First-principles data

1. Ti6Ge5 [Ibam]: PBEsol+DMFT at 600 K with a fixed double counting, paramagnetic DMFT-calculated electronic gap of the paramagnet 0.0 eV, correlation-induced mass enhancement calculated with DMFT 1.22, DMFT Sommerfeld coefficient per mole of formula units 31.9 mJ/(mol K²), largest unscreened (instantaneous) local moment along one axis within DMFT 1.64 Bohr magnetons, max. long-lived local moment mz (DMFT, PM phase) 0.19 Bohr magnetons
2. SnSi2O5 [P21/c]: r²SCAN+rVV10 theoretical density 3.47 g/cm3, formation energy ΔEcp relative to the most competing phases 48 meV/atom, cohesive energy Ec 6.03 eV/atom
3. ZnAlN [P3m1]: r²SCAN theoretical density 4.82 g/cm3, formation energy ΔEcp relative to the most competing phases 59 meV/atom, cohesive energy Ec 4.31 eV/atom, N(EF) 0.10 per eV per atom
4. Fe4In4Th8As3PO20 [P4mm], double counting: following, bands: r2scan, kelvin: 600: r²SCAN+DMFT at 600 K magnetic-ion PDOS normalized to the total DOS at the poorer DMFT gap edge (0 when the gap is absent or determined by a wide band) 0.00 %
5. alpha-bismuth tantalate: HSE calculated minimum vertical gap between the valence and conduction bands 4.57 eV, theoretical density 9.04 g/cm3, formation energy ΔEcp relative to the most competing phases -34 meV/atom [experiment: BiTaO4 (P-1): band gap 2.77 eV (powder, UV-visible diffuse reflectance); BiTaO4 (phase not stated): density 9.149 g/cm³ (from XRD lattice parameters)]
6. Bi2AsSe3 [P-3m1]: r²SCAN+D4 rigidity modulus 20 GPa, Young's modulus 51 GPa
7. NbMn3Al8 [Pmmm]: r²SCAN incompressibility 99 GPa
8. Ti4MnIn2Ga [P4/mmm]: r²SCAN cell volume per atom 17.4 Å3/atom
9. SrMg2Sb2 [P-3m1]: HSE calculated minimum vertical gap between the valence and conduction bands 2.18 eV
10. MgVO2 [Fd-3m]: r²SCAN+U cell volume per atom 9.7 Å3/atom
11. Be4BC2 [R-3m]: r²SCAN cell volume per atom 6.6 Å3/atom
12. La3Ni26 [P-3m1], (01-12) surface: r²SCAN surface energy γ 1.99 J/m²